Computed values

Task: estimate the GGA-PBEsol result for Mg3AgCu2 (space group P4/mmm).
Answer: computed VBM–CBM gap 0.0 eV

Task: estimate the LDA result for InAlBSb₃ (space group No. 8) (remark: doubtful: it includes the strain energy of another functional's geometry).
Answer: ΔEf 0.2 eV atom⁻¹

Q: What does HISS give for Ni3Pb (space group Pm-3m)?
A: The computed VBM–CBM gap is 0.0 eV.

Task: estimate the LDA result for B₃PAsSb (space group No. 8) (remark: doubtful: it includes the strain energy of another functional's geometry).
Answer: ΔEf 0.0 eV atom⁻¹

Task: estimate the PET-OMat-S (machine-learned potential) result for W₃VN₄ (space group No. 156).
Answer: ΔEf -0.3 eV atom⁻¹

Q: What does HSE give for Y2Ru2Zn (space group Immm) (+1.2% shear strain between [010] and [100]) (remark: without LO-TO splitting)?
A: The ω_max(Γ) is 209 1/cm.

Task: estimate the rev-vdW-DF2 result for RuCu₂Al (space group No. 47).
Answer: density of states within about 0.2 eV of the Fermi energy 0.347 states/eV per atom and mean Fermi velocity ⟨vF⟩ 5.076 10⁵ m/s

Task: estimate the PET-OMat-S (machine-learned potential) result for L10 MnPd (space group No. 123) (+1% biaxial strain in the (001) plane) (remark: doubtful: it relaxed to a cell whose proportions differ from the given one's by over 8%).
Answer: cell volume per atom 15 Å^3/atom
As measured, unstrained MnPd (P4/mmm) has a volume of 14.84 Å³/atom (diffraction).